First-principles data

HSE run on PbClF (lead fluorochloride) in No. 131 finished: net spin moment = 0.00 μB per atom
r²SCAN+rVV10 run on LiVF3 in No. 163 finished: net spin moment = 0.00 μB per atom
DD-RSH-CAM run on LiBeH3 in No. 2 finished: theoretical bandgap energy = 7.60 eV
GGA-PBEsol run on Hg3(BO3)2 in C2/m finished: E_form = -1.22 eV atom⁻¹
GGA-PBE run on Al4CO4 (aluminum tetraoxycarbide) in No. 36 finished: ρ = 2.67 g/cc, E_hull (compound itself excluded from the hull) = -32 meV atom⁻¹, cohesive energy = 6.05 eV atom⁻¹
r²SCAN run on CsRuF3 in No. 123 finished: E_form = -2.00 eV atom⁻¹
r²SCAN run on TaCoP in No. 189 finished: ρ = 11.88 g/cc, E_hull (compound itself excluded from the hull) = 81 meV atom⁻¹, cohesive energy = 6.07 eV atom⁻¹, electronic DOS g(EF) = 0.56 per eV per atom
r²SCANh run on ordered LiBr0.75Cl0.25 in No. 121 finished: theoretical bandgap energy = 6.42 eV
r²SCAN run on Cu2HgI4 (cuprous mercuric iodide) in No. 82 finished: ρ = 5.89 g/cc, E_hull (compound itself excluded from the hull) = -6 meV atom⁻¹, cohesive energy = 2.17 eV atom⁻¹; vs lab value: Cu2HgI4 (β, cubic): density = 6.102 g/cm³
r²SCAN+rVV10 run on CsAgF5 in No. 129 finished: cell volume per atom = 18.2 A^3/atom
r²SCAN+U run on Mg3FeO4 in R-3m finished: E_form = -2.63 eV atom⁻¹
r²SCAN+U run on SrMn3O4 in No. 121 (remark: the magnetic order is undecided) finished: largest local moment = 4.00 Bohr magnetons, Js = 0.00 T, magnetic energy difference ΔE = E_other − EFM (lowest-energy other order) = -95 meV per magnetic atom
r²SCAN+U run on BaHoFe4O7 in No. 5 finished: transport spin polarization for the optimal current direction = 0.0 %, maximal altermagnetic spin-splitting energy = 0.00 eV, mean altermagnetic band splitting = 0.000 eV, altermagnetic (AM) stabilisation energy ΔE = min(E_non-AM) − min(EAM) = -125.7 meV per magnetic atom
HSE run on RbAuTe in No. 51 finished: theoretical bandgap energy = 1.52 eV
r²SCAN+U run on MnFeSbO6 in No. 149 finished: theoretical bandgap energy = 2.00 eV
r²SCAN+U run on MnMo2O7 in R-3m (remark: the magnetic order is undecided) finished: net spin moment = 0.50 μB per atom
r²SCAN run on Li5EuPb2 in No. 123 finished: bulk modulus B0 = 30 GPa
HSE run on GeO2 (germanium oxide) in No. 63 finished: cell volume per atom = 10.8 A^3/atom; vs lab value: GeO2 (P42/mnm): volume = 9.23 Å³/atom (diffraction)
r²SCAN run on LiFe2Pd4Cu in No. 166 finished: largest local moment = 3.43 Bohr magnetons, Js = 0.84 T, magnitude of the spin polarization at the Fermi level = 71 %, magnetic energy difference ΔE = E_other − EFM (lowest-energy other order) = 33 meV per magnetic atom
HSE run on thortveitite (scandium disilicate) in No. 12 finished: cell volume per atom = 11.5 A^3/atom; vs lab value: volume = 11.47 Å³/atom (diffraction)
r²SCAN run on BaZr2N2Se2 in Immm finished: ρ = 5.62 g/cc, cohesive energy = 6.00 eV atom⁻¹
r²SCAN run on TiMnCo2As2 in Pmn21 finished: ρ = 7.67 g/cc, E_hull (compound itself excluded from the hull) = 86 meV atom⁻¹, cohesive energy = 4.36 eV atom⁻¹, electronic DOS g(EF) = 0.54 per eV per atom
r²SCAN run on LiMnS2 in No. 141 finished: E_form = -1.15 eV atom⁻¹
HSE run on Ni2O3 (dinickel trioxide) in No. 148 finished: largest local moment = 1.66 Bohr magnetons, Js = 0.00 T, magnetic energy difference ΔE = E_other − EFM (lowest-energy other order) = -2 meV per magnetic atom
r²SCAN run on CrPSe3 in No. 36 finished: transport spin polarization for the optimal current direction = 0.0 %, maximal altermagnetic spin-splitting energy = 0.00 eV, mean altermagnetic band splitting = 0.000 eV, altermagnetic (AM) stabilisation energy ΔE = min(E_non-AM) − min(EAM) = -1.6 meV per magnetic atom
r²SCAN+rVV10 run on MgAgAs-type LuNiSb finished: net spin moment = 0.00 μB per atom
GGA-PBE run on K3SiF7 in No. 148 finished: net spin moment = 0.00 μB per atom
GGA-PBE run on K2PdAs2 in Cmcm finished: ρ = 3.81 g/cc, cohesive energy = 2.80 eV atom⁻¹
r²SCAN run on Li5TiAg4 in No. 129 finished: E_form = -0.12 eV atom⁻¹
GGA-PBE run on LiBiS2 in No. 156 finished: ρ = 4.87 g/cc, E_hull (compound itself excluded from the hull) = -20 meV atom⁻¹, cohesive energy = 3.32 eV atom⁻¹
r²SCAN+U run on Fe2VO4 in C2/m finished: ρ = 5.00 g/cc, E_hull (compound itself excluded from the hull) = 3 meV atom⁻¹
r²SCAN run on La2O2Te (lanthanum oxytelluride) in No. 139 finished: ρ = 6.47 g/cc, E_hull (compound itself excluded from the hull) = -219 meV atom⁻¹, cohesive energy = 6.47 eV atom⁻¹